DFT results

tetragonal perovskite SrHfO₃, +2.25% strain along [100], no Poisson relaxation
functional: GGA-PBE
theoretical E_g^dir: 3.962 eV
expt.: SrHfO3 (Pnma): band gap = 6.1 eV (film, spectroscopic ellipsometry)